Computed values

With r²SCAN+rVV10, we obtain for Rb$_2$PdS$_2$ [Immm, #71] a volume per atom of 26 Å3/atom. Calculations on Fr$_3$InP$_2$ [Ibam, #72] with r²SCAN+rVV10 yield a volume per atom of 39 Å3/atom. With r2SCAN, we obtain for Pd$_9$Cu$_2$Sb [P4/mmm, #123] a volume per atom of 15 Å3/atom. With r2SCAN, we obtain for AgPdGaF6 [P42nm] a volume per atom of 14 Å3/atom. Calculations on Mg$_4$SnSi [P4/mmm, #123] with r2SCAN yield a volume per atom of 23 Å3/atom. With r2SCAN, we obtain for Gd6Co2Al [Immm] a volume per atom of 26 Å3/atom. With r2SCAN, we obtain for La$_5$Ru$_3$Ge$_2$ [I2$_1$3, #199] a volume per atom of 24 Å3/atom. Calculations on RbZnSnCl$_5$ [C2/c, #15] with r²SCAN+rVV10 yield a volume per atom of 30 Å3/atom. Calculations on Zr$_2$Cr$_3$Mn [C2/m, #12] with r2SCAN yield a volume per atom of 17 Å3/atom. Calculations on Ra3Co2H12 [P-3m1] with r2SCAN yield a volume per atom of 14 Å3/atom. With r2SCAN, we obtain for Ti$_6$BeSb$_2$ [P$\bar{6}$2m, #189] a volume per atom of 17 Å3/atom. With r²SCAN+rVV10, we obtain for Cs$_6$Au$_3$I$_2$Br [C2/m, #12] a volume per atom of 49 Å3/atom. With r²SCAN+rVV10, we obtain for C$_{32}$H$_{30}$Cl$_4$N$_4$O$_4$ [P$\bar{1}$, #2] a volume per atom of 10 Å3/atom. Calculations on MgFe$_4$(PO$_4$)$_4$ [P$\bar{1}$, #2] with r²SCAN+U yield a volume per atom of 14 Å3/atom. In experiments on Na4Al3Ge3O12I (P-43n), the volume is 16.79 Å³/atom (diffraction). With r2SCAN, we obtain for aluminogermanate sodalite Na$_4$Al$_3$Ge$_3$O$_{12}$I a volume per atom of 17 Å3/atom. With r²SCAN+rVV10, we obtain for C12H8Br2N2O2Ru [Pc] a volume per atom of 13 Å3/atom. Calculations on DyTa$_7$O$_{19}$ [P$\bar{6}$c2, #188] with r2SCAN yield a volume per atom of 12 Å3/atom. With r2SCAN, we obtain for Gd$_3$Mg$_3$TlIn$_2$ [P$\bar{6}$2m, #189] a volume per atom of 26 Å3/atom. With r2SCAN, we obtain for SrSc$_4$In$_5$ [P4/mmm, #123] a volume per atom of 24 Å3/atom. Calculations on Ti5Ta [P-62m] with r2SCAN yield a volume per atom of 17 Å3/atom. Calculations on RbCuAuSe$_2$ [Cmme, #67] with r²SCAN+rVV10 yield a volume per atom of 25 Å3/atom. Calculations on YNi$_4$Cu [P$\bar{6}$m2, #187] with r2SCAN yield a volume per atom of 13 Å3/atom. With r²SCAN+rVV10, we obtain for Cs4Ge2S7 [C2/c] a volume per atom of 33 Å3/atom. Calculations on La$_3$Mg$_7$Ag$_4$ [C2/m, #12] with r2SCAN yield a volume per atom of 24 Å3/atom. Calculations on K$_2$SCl$_6$ [Fm$\bar{3}$m, #225] with r²SCAN+rVV10 yield a volume per atom of 25 Å3/atom. With r²SCAN+rVV10, we obtain for C$_{35}$H$_{24}$Cu$_2$N$_2$O$_{14}$ [P$\bar{1}$, #2] a volume per atom of 11 Å3/atom. Experiment gives KNp2Se6 (Immm) a volume of 26.72 Å³/atom (296 K, diffraction). Calculations on KNp$_2$Se$_6$ [Immm, #71] with r²SCAN+rVV10 yield a volume per atom of 28 Å3/atom. With r2SCAN, we obtain for Rb2Cu3AcF12 [R-3m] a volume per atom of 15 Å3/atom. With r2SCAN, we obtain for LiBaErS$_3$ [Cmcm, #63] a volume per atom of 23 Å3/atom. Calculations on CrPd$_6$Au [P4/mmm, #123] with r2SCAN yield a volume per atom of 15 Å3/atom. With r²SCAN+rVV10, we obtain for C12H20CoN10O6 [P-1] a volume per atom of 9 Å3/atom. With r²SCAN+U+rVV10, we obtain for W$_4$PCl$_{11}$ [P1, #1] a volume per atom of 25 Å3/atom.